BLYP gives the barium hafnium oxide Ba2HfO4 (space group I4/mmm) a formation energy from the elements of -3.42 eV per atom.
RPA@PBEsol predicts that CsCl-type RhGa (remark: doubtful: it includes the strain energy of another functional's geometry) has a formation energy from the elements of -0.75 eV per atom. Experiment gives it a formation enthalpy of -146.4 kJ/mol (powder, high-temperature direct synthesis calorimetry).
DFT-PBEsol predicts that MgSnTe2 (space group P4/nmm) has a formation energy from the elements of -0.54 eV per atom.
RPA@r2SCAN gives the silver bismuth sulfide AgBiS2 (space group R3m) (remark: doubtful: it includes the strain energy of another functional's geometry) a formation energy from the elements of -0.22 eV per atom. Experimentally, AgBiS2 (phase not stated) has a formation enthalpy of -118.6 kJ/mol (298 K, EMF).
DFT-PBEsol gives Zr2VReGe2 (space group P-4m2) a formation energy from the elements of -0.64 eV per atom.
vdW-DF3-opt2 predicts that AuIF6 (space group Fm-3m) has a formation energy from the elements of -1.24 eV per atom.
hybrid DFT (HSE06) predicts that the cobalt germanide CoGe2 (space group C2/m) has a formation energy from the elements of 0.10 eV per atom.
MACE-MPA-0 (machine-learned potential) gives CuAlSTe (space group P1) a formation energy from the elements of -0.49 eV per atom.
SevenNet-0 (machine-learned potential) gives the cadmium lead copper oxide CdPbCu4O6 (space group Pmm2) a formation energy from the elements of -0.72 eV per atom.
hybrid DFT (HSE06) predicts that YGaB2O6 (space group R-3) has a formation energy from the elements of -2.78 eV per atom.
hybrid DFT (HSE06) gives ordered PbHf0.5Ti0.5O3 (space group Fm-3m) (remark: doubtful: it includes the strain energy of another functional's geometry) a formation energy from the elements of -2.44 eV per atom.
MACE-MPA-0 (machine-learned potential) gives Rh5Pt4 intermetallic (space group I4/mmm) a formation energy from the elements of -0.02 eV per atom.